DFT results

LiNi2IO6 (space group R3, rhombohedral) by r²SCAN+rVV10 → maximum spin magnetic moment on a single atom 1.633 Bohr magnetons
NbPtS3Se (space group Pm), neutral S vacancy (site 3 of 3), 24-atom cell by rev-vdW-DF2 → average DOS within approximately ±0.4 eV of the Fermi level 0.299 states/eV per atom
NiAu2Zn(110) (space group P4mm, tetragonal), 8.1 Å slab by r²SCAN+rVV10 → average DOS within approximately ±0.2 eV of the Fermi level 0.452 states/eV per atom
WVS4 (space group P-3m1, trigonal), substitutional Sc on the vanadium site, 1-in-6 replacement by HSE06+D3(BJ) → average DOS within approximately ±0.4 eV of the Fermi level 0.080 states/eV per atom, spin polarization near E_F 57.64 %, total spin magnetic moment of the cell 4.17 Bohr magnetons, maximum spin magnetic moment on a single atom 1.040 Bohr magnetons
K5CuBi2 (space group R-3m, rhombohedral) by DFT (r2SCAN) → computed E_gap 0.70 eV
Sn7GeS2Se4Te2 (space group I4mm, tetragonal) by DFT (PBEsol) → computed E_gap 0.00 eV
Y5ScSiSe3S2 (space group Cm, monoclinic) by N12 → average DOS within approximately ±0.4 eV of the Fermi level 0.401 states/eV per atom
SnSi8C(11-20) (space group R3m, rhombohedral), 7.5 Å slab by PET-MAD-S 1.6 (machine-learned potential) → surface formation energy 0.93 J/m²
Ti2Nb3N5(010) (space group C2/m, monoclinic), 8.6 Å slab by r²SCAN+SOC → computed E_gap 0.00 eV
Ba2Pt3PdZn4 (space group P-4m2), neutral Zn vacancy (site 1 of 3), 30-atom cell, from the pure elements by hybrid DFT (HSE06) (remark: doubtful: it includes the strain energy of another functional's geometry) → formation energy E_f 1.34 eV
Ba2Ag3In6 (space group P31m, trigonal), neutral vacant In site (4-fold site), supercell of 33 atoms by HISS → average DOS within approximately ±0.4 eV of the Fermi level 0.423 states/eV per atom
Y6RuO12 (space group R-3), neutral H interstitial, 38-atom cell, from the pure elements by vdW-DF2 (remark: doubtful: it includes the strain energy of another functional's geometry) → formation energy E_f -0.27 eV
LiGaSSe (space group Cc, monoclinic) by DFT (r2SCAN) → volume 21.6 Å^3/atom
LaCoNiP2, (100)-cut slab, thickness ~8 Å, Sc replacing the outermost La atoms by DFT (PBEsol) → average DOS within approximately ±0.2 eV of the Fermi level 0.603 states/eV per atom
LiTl2TiCl6, (10-10)-cut slab, ~12 Å thick, indexed on the ordered crystal's axes, outermost Cl replaced by Br by DFT (PBEsol) → average DOS within approximately ±0.2 eV of the Fermi level 0.616 states/eV per atom, spin polarization near E_F 100 %, maximum spin magnetic moment on a single atom 0.807 Bohr magnetons
In5Sb2PS3 (space group Pmm2, orthorhombic) by PET-OMat-S (machine-learned potential) → Voigt–Reuss–Hill shear modulus 13.09 GPa, E_Hill 33.86 GPa, maximum zone-centre vibrational frequency of the computational cell 348.1 cm⁻¹, mixing enthalpy with respect to Pmm2 In5Sb3S3 and Pmm2 In5P3S3 14.12 meV atom⁻¹, isotropic Poisson ratio (VRH) 0.293, v_L (polycrystal) 3.200 km/s
SrCa3Au2P2 (space group Cm, monoclinic) by PET-OMat-S (machine-learned potential) → Voigt–Reuss–Hill shear modulus 16.64 GPa, E_Hill 42.93 GPa, maximum zone-centre vibrational frequency of the computational cell 277.0 cm⁻¹, mixing enthalpy with respect to R3m Sr2AuP and R3m Ca2AuP 5.082 meV atom⁻¹, isotropic Poisson ratio (VRH) 0.290, v_L (polycrystal) 3.417 km/s
SnSb2Te4 (space group R-3m), Ga substituting for Sb, 1 in 8 by hybrid DFT (HSE06) → computed HOMO-LUMO energy gap ΔE_HL 0.248 eV
Zr3Pt4 (space group R-3, rhombohedral), substitutional Al on the Pt site (site 1 of 3), 1-in-16 replacement by DFT (r2SCAN) → unit-cell parameter a 12.70 angstrom, unit-cell edge length c 5.489 angstrom, average distance from the dopant site to its 8 nearest neighbors 2.819 angstrom, per-atom volume change ΔV/V_0 0.317 %
YScO3 (space group R-3), (10-11) surface, 9.1 Å film by DFT (r2SCAN) → EA 1.17 eV
ZrPd2Au(100) (space group I4/mmm, tetragonal), 4.0 Å slab by hybrid DFT (HSE06) → average DOS within approximately ±0.2 eV of the Fermi level 0.925 states/eV per atom
TiVWMn (space group F-43m, cubic) by vdW-DF-C09 → average DOS within approximately ±0.4 eV of the Fermi level 1.104 states/eV per atom
AgZnPS4 (space group I-4), As substituting for P, 1 in 5 by hybrid DFT (HSE06) → computed largest energy gap near the Fermi level 2.928 eV, computed HOMO-LUMO energy gap ΔE_HL 2.928 eV [measured: undoped AgZnPS4 (Pna21): optical gap 2.76 eV (at an unstated temperature)]
SrAu4CuGa2 (space group R-3m, rhombohedral) by BEEF-vdW → average DOS within approximately ±0.2 eV of the Fermi level 0.394 states/eV per atom
VMo (space group Pm-3m, cubic) by DFT (PBEsol) → formation energy from the elements -0.13 eV atom⁻¹
ThAu2In(110) (space group Fm-3m, cubic), 7.5 Å slab by r²SCAN+SOC (remark: doubtful: it includes the strain energy of another functional's geometry) → surface formation energy 1.11 J/m²
Ni3Pd3AgBi (space group Amm2, orthorhombic) by DFT (PBEsol) → mixing enthalpy with respect to P4/mmm Pd6AgBi and P4/mmm Ni6AgBi 32.86 meV atom⁻¹, isotropic Poisson ratio (VRH) 0.375, v_L (polycrystal) 4.401 km/s, transverse acoustic velocity v_T in polycrystalline form 1.966 km/s, Debye characteristic temperature from elastic data 271.6 K
CaHgO2 (space group P63/mmc) by hybrid DFT (HSE06) → computed smallest valence-to-conduction band gap at the same k-point 4.037 eV
Y3CuGeS7 (space group P63, hexagonal), substitutional Se on the S site (site 2 of 3), 1-in-28 replacement by PET-OMat-S+D3(BJ) (machine-learned potential) → substitution energy 0.58 eV
In2MnZr2S6 (space group C2/m, monoclinic) by DFT (PBEsol) (remark: not the ground state; doubtful: the moment doesn't fit the electron count, so bands are partly filled on this k-mesh) → computed HOMO-LUMO energy gap ΔE_HL 0.000 eV
Mg2Au4CuSn (space group R-3m, rhombohedral), neutral vacant Mg site, supercell of 32 atoms by DFT (r2SCAN) → average outward displacement of the defect's nearest neighbors -0.092 angstrom, maximum host-atom displacement 0.760 angstrom
BaSrSnO4 (space group Cmc21, orthorhombic) by PBE0 → computed E_gap 5.12 eV